Calculated properties

formula, space group, case, theory, result, observed
GaBPSb, P3m1, -, PBEsol, a 3.742 angstrom; c-axis lattice parameter 6.268 angstrom; density 5.097 g/cm³; average nearest-neighbor distance 2.148 angstrom, -
ScIn2GaN4, R-3m, -, PBEsol, a 3.198 angstrom; c-axis lattice parameter 31.05 angstrom; density 7.255 g/cm³; average nearest-neighbor distance 2.228 angstrom, -
ScInN2 (scandium indium nitride), P3m1, -, PBEsol, a 3.533 angstrom; c-axis lattice parameter 5.459 angstrom; density 5.283 g/cm³; average nearest-neighbor distance 2.108 angstrom; distance from scandium to the closest atom in its first coordination shell 2.090 angstrom; longest Sc–X distance (X = first-shell neighbor) 2.104 angstrom, -
rock-salt PbS, -, ε_biax = -1.5% in the (111) plane, r2SCAN, a 5.946 angstrom; density 7.564 g/cm³; average nearest-neighbor distance 2.973 angstrom; distance from sulfur to the closest atom in its first coordination shell 2.973 angstrom; longest S–X distance (X = first-shell neighbor) 2.973 angstrom; out-of-plane strain ε⊥ for the (111) orientation 1.540 %, "unstrained PbS (Fm-3m): a = 5.94 Å (300 K); unstrained PbS (cubic, Fm-3m): density = 7.5 g/cm³"
B11 AgTi, -, -, PBEsol, a 2.876 angstrom; c-axis lattice parameter 8.033 angstrom; density 7.782 g/cm³; average nearest-neighbor distance 2.822 angstrom, a = 2.903 Å
Pd, Fm-3m, -, PBEsol, a 3.880 angstrom; density 12.10 g/cm³; average nearest-neighbor distance 2.744 angstrom; mean interatomic distance between palladium and its 12 nearest neighbouring atoms 2.744 angstrom, "a = 3.89 Å (cubic), density = 12 g/cm³ (at STP)"
hexagonal MoP, -, -, PBEsol, a 3.208 angstrom; c-axis lattice parameter 3.171 angstrom; density 7.458 g/cm³; average nearest-neighbor distance 2.438 angstrom, "a = 3.223, c = 3.191 Å (diffraction), density = 7.34 g/cm³"
Ti2CGe MAX phase, P63/mmc, at 3 GPa, PBEsol, a 3.035 angstrom; c-axis lattice parameter 12.81 angstrom; density 5.860 g/cm³; average nearest-neighbor distance 2.247 angstrom; distance from germanium to the closest atom in its first coordination shell 2.699 angstrom; longest Ge–X distance (X = first-shell neighbor) 3.035 angstrom, "Ti2CGe (P63/mmc) at ambient pressure: a = 3.079 Å (powder), density = 5.68 g/cm³ (theoretical density from lattice parameters)"
B1 TaC, -, pressurized to 12 GPa, PBEsol, a 4.392 angstrom; density 15.13 g/cm³; average nearest-neighbor distance 2.196 angstrom; distance from carbon to the closest atom in its first coordination shell 2.196 angstrom; longest C–X distance (X = first-shell neighbor) 2.196 angstrom; relative volume change -3.209 %, "TaC (Fm-3m) at ambient pressure: density = 14.48 g/cm³ (theoretical density); TaC (NaCl type, Fm-3m) at ambient pressure: a = 4.454 Å (powder, 300 K, X-ray diffraction)"
AlBAs2, R3m, at 20 GPa, PBEsol, a 3.417 angstrom; c-axis lattice parameter 18.18 angstrom; density 5.084 g/cm³; average nearest-neighbor distance 2.079 angstrom; distance from boron to the closest atom in its first coordination shell 1.989 angstrom; longest B–X distance (X = first-shell neighbor) 2.063 angstrom, -
CuAu-ordered GaInP2, -, ε_biax = -2% in the (001) plane, PBEsol, a 3.911 angstrom; c-axis lattice parameter 5.802 angstrom; density 4.611 g/cm³; average nearest-neighbor distance 2.400 angstrom; distance from indium to the closest atom in its first coordination shell 2.510 angstrom; longest In–X distance (X = first-shell neighbor) 2.510 angstrom, -
Ta-Nb-Ru compound TaNbRu2, P4/mmm, -, PBEsol, a 3.029 angstrom; c-axis lattice parameter 6.788 angstrom; density 12.69 g/cm³; average nearest-neighbor distance 2.697 angstrom, -
orthorhombic SiS2, -, under uniaxial strain of +2.4% in the [100] direction, PBE+D3(BJ), a 5.514 angstrom; b-axis length 9.336 angstrom; c-axis lattice parameter 5.528 angstrom; density 2.152 g/cm³; average nearest-neighbor distance 2.142 angstrom; distance from sulfur to the closest atom in its first coordination shell 2.142 angstrom, "SiS2 (Ibam): a = 5.564 Å (structure determination, on the paper's own axes); unstrained SiS2 (orthorhombic, Ibam): density = 2.02 g/cm³"
GaAl3N4 (gallium aluminum nitride), R-3m, -, PBEsol, a 2.893 angstrom; c-axis lattice parameter 28.36 angstrom; density 5.011 g/cm³; average nearest-neighbor distance 2.037 angstrom, -
HfTiN2, P4/nmm, -, PBEsol, a 3.100 angstrom; c-axis lattice parameter 8.731 angstrom; density 10.07 g/cm³; average nearest-neighbor distance 2.102 angstrom, -
MgGeN2, R-3m, +3% biaxial strain in the (0001) plane, PBEsol, a 3.054 angstrom; c-axis lattice parameter 14.81 angstrom; density 5.201 g/cm³; average nearest-neighbor distance 2.117 angstrom; distance from germanium to the closest atom in its first coordination shell 2.078 angstrom; longest Ge–X distance (X = first-shell neighbor) 2.078 angstrom, "unstrained MgGeN2 (Pna21): density = 4.41 g/cm³ (X-ray density, X-ray powder diffraction)"
Mg3ZnO4 (magnesium zinc oxide), P4/mmm, ε_biax = -2.4% in the (001) plane, PBEsol, a 2.921 angstrom; c-axis lattice parameter 8.610 angstrom; density 4.574 g/cm³; average nearest-neighbor distance 2.065 angstrom; distance from oxygen to the closest atom in its first coordination shell 2.065 angstrom; longest O–X distance (X = first-shell neighbor) 2.179 angstrom, -
LiC, Immm, at 2 GPa, r2SCAN, a 3.538 angstrom; b-axis length 4.775 angstrom; c-axis lattice parameter 5.256 angstrom; density 1.417 g/cm³; average nearest-neighbor distance 1.708 angstrom; distance from carbon to the closest atom in its first coordination shell 1.250 angstrom, "LiC (Immm): a = 3.656, b = 4.834, c = 5.442 Å (single crystal, powder X-ray diffraction, on the paper's own axes); LiC (orthorhombic, Immm) at ambient pressure: density = 1.3 g/cm³"
Co2HfSi2 (cobalt hafnium silicide), I4/mmm, -, PBEsol, a 3.689 angstrom; c-axis lattice parameter 9.524 angstrom; density 9.035 g/cm³; average nearest-neighbor distance 2.342 angstrom, -
AlB2-type LuB2, P6/mmm, -, PBEsol, a 3.216 angstrom; c-axis lattice parameter 3.655 angstrom; density 9.971 g/cm³; average nearest-neighbor distance 2.106 angstrom, "a = 3.246, c = 3.704 Å (hexagonal), density = 9.656 g/cm³ (X-ray density)"
Hf4CN2, I4/mmm, -, PBEsol, a 4.509 angstrom; c-axis lattice parameter 9.165 angstrom; density 13.44 g/cm³; average nearest-neighbor distance 2.227 angstrom, -
L10 IrNb, -, -, PBEsol, a 2.841 angstrom; c-axis lattice parameter 3.854 angstrom; density 15.22 g/cm³; average nearest-neighbor distance 2.784 angstrom, "a = 2.85, c = 3.861 Å (diffraction), density = 15.2 g/cm³ (L1_0)"
wurtzite AlN, -, ε_biax = +1.5% in the (0001) plane, PBEsol, a 3.162 angstrom; c-axis lattice parameter 4.942 angstrom; density 3.182 g/cm³; average nearest-neighbor distance 1.909 angstrom; distance from aluminum to the closest atom in its first coordination shell 1.909 angstrom; longest Al–X distance (X = first-shell neighbor) 1.910 angstrom, "AlN (hexagonal, P63mc): a = 3.111, c = 4.974 Å (ceramic, after sintering at 4.95 GPa and 1700 C, X-ray diffraction); unstrained AlN (P63mc): density = 3.3 g/cm³ (ceramic, AlN > 97%)"
L12 Pt3Sc, Pm-3m, -, PBEsol, a 3.951 angstrom; density 16.96 g/cm³; average nearest-neighbor distance 2.794 angstrom, a = 3.958 Å (diffraction)